{"compound": "α-alumina", "method": "DFT-HSE06", "calculated energy band gap [eV]": 8.10, "observed": "band gap = 8.7 eV (hR10, ceramic, >99% purity)"}
{"compound": "Be₂HfF₈", "space_group": "P4̄n2", "method": "G0W0 with spin-orbit coupling", "calculated energy band gap [eV]": 12.16}
{"compound": "NH₄NaLi₂Lu₃Be₂F₁₇", "space_group": "R3", "method": "DFT-HSE06", "calculated energy band gap [eV]": 9.07}
{"compound": "Cu₂GaAlS₄", "space_group": "I4̄2m", "method": "DFT-PBEsol", "calculated energy band gap [eV]": 0.89}
{"compound": "Y₂O₂(O₂)", "space_group": "P3₁21", "method": "G0W0 with spin-orbit coupling", "calculated energy band gap [eV]": 6.56}
{"compound": "SrLaScSiO6", "space_group": "F-43m", "method": "evGW0", "calculated energy band gap [eV]": 6.26}
{"compound": "CdZn₄Si₂O₈(O₂)", "space_group": "C222₁", "method": "TASK", "calculated energy band gap [eV]": 2.88}
{"compound": "YNi₂Si₂", "space_group": "Pbcm", "method": "DFT-r2SCAN", "calculated energy band gap [eV]": 0.00}
{"compound": "Hf7ZrO16", "space_group": "I-4m2", "method": "G0W0 with spin-orbit coupling", "calculated energy band gap [eV]": 6.68}
{"compound": "YPaC₃", "space_group": "P4/mmm", "method": "DFT-r2SCAN", "calculated energy band gap [eV]": 0.00}
{"compound": "Cd2TeF2", "space_group": "P-3m1", "method": "DFT-HSE06", "calculated energy band gap [eV]": 1.00}
{"compound": "InSn2ON3", "space_group": "R-3m", "method": "DFT-HSE06", "calculated energy band gap [eV]": 1.42}
{"compound": "MnFe₃Co₂Rh₂", "space_group": "Pn3̄m", "method": "DFT-r2SCAN", "calculated energy band gap [eV]": 0.00}
{"compound": "BiMgZnInO6", "space_group": "Pna21", "method": "DFT-r2SCAN", "calculated energy band gap [eV]": 1.16}
{"compound": "BeTiN₂", "space_group": "Pna2₁", "method": "DFT-HSE06", "calculated energy band gap [eV]": 3.50}
{"compound": "Bi₂ReO₆", "space_group": "I4/mmm", "method": "DFT-r2SCAN", "calculated energy band gap [eV]": 0.00}
{"compound": "CsScHf₃Zr₈N₁₆", "space_group": "P3̄m1", "method": "DFT-r2SCAN", "calculated energy band gap [eV]": 1.72}
{"compound": "Ga₈As₇N", "space_group": "F4̄3m", "method": "DFT-r2SCAN", "calculated energy band gap [eV]": 0.00}
{"compound": "ZrWRe", "space_group": "Imma", "method": "DFT-r2SCAN", "calculated energy band gap [eV]": 0.00}
{"compound": "InGaN₂", "space_group": "Pna2₁", "method": "r2SCAN+rVV10", "calculated energy band gap [eV]": 0.98, "observed": "In0.5Ga0.5N (alloy, wurtzite, P63mc): band gap = 1.75 eV (film, 295 K, optical absorption)"}
{"compound": "Cd₂In₃Sn₃O₁₂", "space_group": "I2₁2₁2₁", "method": "DFT-r2SCAN", "calculated energy band gap [eV]": 0.00}
{"compound": "Gd₃MgO", "space_group": "Pm3̄m", "method": "DFT-r2SCAN", "calculated energy band gap [eV]": 0.00}
{"compound": "Bi₂Mg₄O₉", "space_group": "R3̄c", "method": "DFT-r2SCAN", "calculated energy band gap [eV]": 2.40}
{"compound": "keatite (silica)", "method": "DFT-PBEsol", "calculated energy band gap [eV]": 5.63, "observed": "SiO2 (phase not stated): band gap = 9.0 eV (300 K)"}
{"compound": "Be2TeSe", "space_group": "I-42d", "method": "DFT-r2SCAN", "calculated energy band gap [eV]": 2.62}
{"compound": "pyrochlore yttrium hafnate", "space_group": "Fd3̄m", "method": "DFT-HSE06", "calculated energy band gap [eV]": 4.80}
{"compound": "HgCdS2", "space_group": "I-42d", "method": "an optimally tuned hybrid with spin-orbit coupling", "calculated energy band gap [eV]": 1.48}
{"compound": "Zr3Te", "space_group": "Amm2", "method": "DFT-r2SCAN", "calculated energy band gap [eV]": 0.00}
{"compound": "Y2IrTaO7", "space_group": "Imma", "method": "DFT-r2SCAN", "calculated energy band gap [eV]": 0.51}
{"compound": "PbHfO₄", "space_group": "P2₁2₁2", "method": "DFT-HSE06", "calculated energy band gap [eV]": 2.74}
{"compound": "Tl₃Sr₂YO₈", "space_group": "Pmc2₁", "method": "DFT-HSE06", "calculated energy band gap [eV]": 1.91}
{"compound": "PbY₂SnTa₂O₁₂", "space_group": "P2/c", "method": "DFT-r2SCAN", "calculated energy band gap [eV]": 1.84}